First-principles data

## HfTaS₃Se (Pm), two-dimensional crystal, 2 monolayers
TM results
remark: doubtful
WF: 5.15 eV

## L12 NbIr₃ (311), film thickness 5.9 Å
r2SCAN results
WF: 4.57 eV

## Ti₃IrRh₂ (110) (P4/mmm), film thickness 8.2 Å
r2SCAN+D3(BJ) results
WF: 4.37 eV

## NaCl-type indium(II) selenide (001), film thickness 17.4 Å
r2SCAN results
WF: 4.26 eV
measured: InSe (R3m): work function 4.5 eV ((001) face, XPS secondary-electron cutoff)

## IrCo (11-20) (P-6m2), film thickness 6.6 Å
r2SCAN results
WF: 4.58 eV

## ZrNiGe (10-10) (P6₃mc), film thickness 14.1 Å
HSE06 results
WF: 4.75 eV

## MgScPt, thin (001)-oriented layer, ~8 Å thick, indexed on the ordered crystal's axes, outermost Sc replaced by Hf
HSE06 results
WF: 3.87 eV

## Mo₂N₃ (010) (Cm), film thickness 17.1 Å
vdW-DF2 results
remark: doubtful
WF: 4.70 eV

## TaMoTe₄ (Pmn2₁), two-dimensional crystal, 1 ML
LDA results
WF: 5.07 eV

## LaNiGa (11-20) (P6₃/mmc), film thickness 8.5 Å
HSEsol results
WF: 3.63 eV

## CuZn3Ga (Cmcm), (010) surface, 17.2 Å film
HSE06 results
WF: 3.98 eV

## ScAu₃ (001) (Pmmn), film thickness 14.9 Å
TM results
WF: 4.44 eV